Calculated properties

Ta₂Li₂Se₃S in P3m1; PET-OMat-S (machine-learned potential); volume: 17.6 Å³ per atom
WV₂SiGe₅ in P1, -3.6% [010] uniaxial strain; HSE06 hybrid DFT; volume: 13.9 Å³ per atom
Ga₂O₃ (gallium oxide) in Pnma; HSE06 hybrid DFT; volume: 12.2 Å³ per atom [expt.: Ga2O3 (C2/m): volume 10.44 Å³/atom (273 K, diffraction)]
In2Al5As4P3 in R3m, at 2 GPa; GFN1-xTB (tight binding); volume: 22.1 Å³ per atom
WY₂ in I4/mmm, at p = 4 GPa; HSE06 hybrid DFT; volume: 24.9 Å³ per atom
PrRbS₂ in R-3m; DFT (PBEsol); volume: 28.2 Å³ per atom [expt.: volume 29.44 Å³/atom (293 K, diffraction)]
Ni₄Pt₃Co in C2/m; DFT (PBEsol); volume: 12.4 Å³ per atom
NbMn₂NiO₆ in P1; HSE06 hybrid DFT; volume: 10.9 Å³ per atom
Cd₂Cu₂Ba₂S₅ in C2/m; r2SCAN+D3(BJ)-ATM; volume: 22.7 Å³ per atom
Cs2NaInCl6 in Fm-3m; PET-OMat-S (machine-learned potential); volume: 31.1 Å³ per atom
CrVCaB₆ in Imm2, -1.6% biaxial strain parallel to (001); DFT (PBEsol); volume: 9.0 Å³ per atom
NbSn₂Se₂Te₄ in P3m1; rev-vdW-DF2; volume: 28.1 Å³ per atom